Simulation summary

According to r2SCAN, the CaTi2N3(01-12) surface (P-3m1) has a work function of 2.37 eV.

According to band alignment in G0W0 (on r²SCAN's bands), the (100) surface of spinel ZnGa2O4 (Fd-3m) has an ionisation energy by G0W0 at the most stable face of 8.27 eV and an electron affinity by G0W0 of 3.27 eV.

According to r2SCAN, the KCu4S3(101) surface (P4/mmm) has a work function of 3.93 eV.

At the r2SCAN level, Lu17Al6MoO36 (P1) (remark: the magnetic order is undecided) shows a net moment of 0.05 μB per atom.

According to r²SCAN+rVV10, the MgMoN2(11-20) surface (P6_3/mmc) has a semilocal ionisation energy of 3.27 eV and a semilocal electron affinity of 2.41 eV.

At the r2SCAN level, La3InN (Cmcm) shows a volume of 27.5 Å³ per atom. As measured, La3InN (Pm-3m) has a volume of 26.96 Å³/atom (diffraction).

According to r2SCAN, the Lu2MnCo2(112) surface (Immm) has a surface energy of 1.51 J/m².

At the r²SCAN+rVV10 level, Sc2Hg3In3 (Pmmm) shows a volume of 21.5 Å³ per atom.

According to r²SCAN+rVV10, K4CaBr6 (R-3c) has a shear modulus of 9 GPa and a Young's modulus of 24 GPa.

At the r²SCAN+rVV10 level, RhIr4 (I4/m) shows a density of 20.73 g/cm³, an energy above competing phases of 0 meV/atom, a cohesive energy of 7.26 eV/atom and a states at Fermi level of 0.97 per eV per atom.

At the r2SCAN level, LaN (I4mm) shows a shear modulus of 50 GPa and a Young's modulus of 132 GPa.

At the r2SCAN level, hcp Zn (P63/mmc) shows an energy of formation of 0.00 eV per atom.

At the r²SCAN+U level, trirutile Cr2TeO6 shows a net moment of 0.00 μB per atom.

At the r2SCAN level, the (0001) surface of Ta4AlC3 (P63/mmc) shows a surface energy of 2.38 J/m².

According to PBEsol, Sc5Pt2Sb (I4/mcm) has a shear modulus of 25 GPa and a Young's modulus of 69 GPa.

At the r²SCAN+U level, CoTi2O5 (Cmc21) shows a volume of 11.5 Å³ per atom.

At the r2SCAN level, ScOsB2 (Pnma) shows an elongation of the equilibrium shape of 1.03, a flatness of the equilibrium shape of 1.16, a share of the equilibrium shape on its main form of face of 21 %, a mean surface energy of the equilibrium shape of 2.515 J/m², a formation energy of a 5 nm particle of -0.516 eV per atom and a sphericity of the equilibrium shape of 0.96.

According to DD-r²SCANH with spin-orbit coupling, Cd2GeSiAs4 (I-4) has a computed band gap of 0.88 eV.

At the HSE06 level, SrPb2(BO3)2 (P-3) shows a computed band gap of 4.35 eV.

According to RPBE, the Ru5ZnSn4(110) surface (P4/mmm) has an adsorption energy of N by RPBE of -0.80 eV.

According to RPBE, the ZrSi2(021) surface (Cmcm) has an adsorption energy of H by RPBE of -0.45 eV, an adsorption energy of Cl by RPBE of -1.26 eV and an adsorption energy of H less that of Cl by RPBE of 0.81 eV.

At the HSE06 level, a neutral O vacancy in Ca3Al2O6 (I4/mmm) (oxygen-rich environment) shows a defect formation energy of 6.27 eV.

According to r2SCAN, La3In2 (Immm) has a density of 6.67 g/cm³, an energy above competing phases of 17 meV/atom, a cohesive energy of 3.87 eV/atom and a states at Fermi level of 0.74 per eV per atom.

At the r2SCAN level, Ti5NbC5 (C2/m) shows a density of 5.25 g/cm³, an energy above competing phases of 32 meV/atom, a cohesive energy of 7.08 eV/atom and a states at Fermi level of 0.34 per eV per atom.